{"formula": "Ba2Ag2CS", "sg": "P-6m2", "xc": "PET-MAD-S 1.6 (machine-learned potential)", "minimum optical phonon frequency ω_min at the Γ point (imaginary modes negative) [1/cm]": -213.1}
{"formula": "Mg3SeTe2", "sg": "P3m1", "xc": "PET-OMAD-S+D3(BJ) (machine-learned potential)", "formation enthalpy [eV/atom]": -0.88}
{"formula": "Ti2Mo2CN", "sg": "#119", "case": "at 3 GPa", "xc": "RPBE", "electronic DOS in a window of about ±0.2 eV centered on the Fermi energy [states/eV per atom]": 0.832}
{"formula": "VWO5", "sg": "#31", "case": "no spin", "xc": "PBE+U", "electronic DOS in a window of about ±0.4 eV centered on the Fermi energy [states/eV per atom]": 0.328}
{"formula": "RuPdSi4", "sg": "#166", "case": "+1% biaxial strain in the (0001) plane, other dimensions held", "xc": "PBE", "average nearest-neighbor distance ⟨d_NN⟩ [Å]": 2.462, "d_min(Si–first shell) [Å]": 2.407, "maximum distance from Si to its first-shell neighbors [Å]": 2.720}
{"formula": "cubic Laves phase SrPd2", "xc": "LDA", "electronic DOS in a window of about ±0.2 eV centered on the Fermi energy [states/eV per atom]": 0.490}
{"formula": "TiPtP2Cl2", "sg": "#10", "case": "on the lattice of ZrPtP2Cl2", "xc": "r2SCAN", "remark": "doubtful", "electronic DOS in a window of about ±0.2 eV centered on the Fermi energy [states/eV per atom]": 0.238}
{"formula": "BaNi2As2O8", "sg": "R-3", "expt.": "ordered moment = 2 μB (for Ni, 4.2 K, neutron diffraction)", "xc": "PBEsol", "largest on-site spin moment [μ_B]": 1.521}